First-principles data

crystal & space group & method & largest spin moment on one atom [μB] & lab value \\
\hline
C6H14Cl4CoP2 & P2_1/c & r2SCAN+rVV10 & 2.534 & - \\
C4CuN6 & P4_2/mnm & HSE06 & 0.759 & C4CuN6 (Pnnm): ordered moment 1.05 μB (powder, for Cu) \\